Simulation summary

PET-OMAD-S+D3(BJ) (machine-learned potential) run on BiSbSeTe2 [R3m] finished: atomic volume = 28.9 Å^3/atom
GGA-PBEsol run on In3PAs2 [#25] finished: atomic volume = 27.2 Å^3/atom
GGA-PBE run on Sn2GeC [#115] finished: atomic volume = 22.5 Å^3/atom
GGA-PBE run on InGaMgO4 [R3m] finished: atomic volume = 12.1 Å^3/atom
PBE+D3(BJ) run on Ge2SiP3 [#8] finished: atomic volume = 19.5 Å^3/atom
PET-OMat-S+D3(BJ) (machine-learned potential) run on Hf2ZrS6 [R-3] finished: atomic volume = 21.6 Å^3/atom
revPBE+D3 run on theta-Al2O3 finished: atomic volume = 9.5 Å^3/atom [expt.: volume = 9.37 Å³/atom (diffraction)]
MACE-MPA-0 (machine-learned potential) run on lithium tin tungsten oxide (Li8SnWO8) [#2] finished: atomic volume = 11.6 Å^3/atom
EAM (force field) run on intermetallic PdAg3 [#187] finished: atomic volume = 16.5 Å^3/atom
r2SCAN meta-GGA run on PtCuS2 [P4/mmm] finished: atomic volume = 15.2 Å^3/atom
GGA-PBE run on Ba4Zr2TiNbO12 [#139] finished: atomic volume = 14.4 Å^3/atom
GGA-PBEsol run on Cd2TeSe [#115] finished: atomic volume = 31.1 Å^3/atom
PET-OMAD-S (machine-learned potential) run on AlBN2 [#156] finished: atomic volume = 8.2 Å^3/atom
PET-OMat-S+D3(BJ) (machine-learned potential) run on In2AlP2As [#44] finished: atomic volume = 24.5 Å^3/atom
MACE-MPA-0 (machine-learned potential) run on InAlPAs [R3m] finished: atomic volume = 24.7 Å^3/atom
PET-OMat-S (machine-learned potential) run on NiPd3Ge2Si2 [#6] finished: atomic volume = 15.2 Å^3/atom
GGA-PBEsol run on yttrium scandium indium nitride (YSc2InN4) [#25] finished: atomic volume = 12.3 Å^3/atom
PET-OMat-S (machine-learned potential) run on vanadium tantalum niobium oxide (V2TaNbO8) [#71] finished: atomic volume = 11.6 Å^3/atom
GGA-PBE run on rutile CrO2 finished: atomic volume = 9.6 Å^3/atom [expt.: volume = 9.50 Å³/atom (diffraction)]
GFN1-xTB (tight binding) run on SnGe2Si21 [#35] finished: atomic volume = 23.6 Å^3/atom
DFT-LDA run on intermetallic TaZrNb2W2 [#51] finished: atomic volume = 17.8 Å^3/atom
GGA-PBE run on Zr3GeSi2N8 [#6] finished: atomic volume = 14.2 Å^3/atom
LAK run on BaSrHfZrO6 [#47] finished: atomic volume = 14.7 Å^3/atom
DFT-LDA run on BeGeAs2 [#160] finished: atomic volume = 19.2 Å^3/atom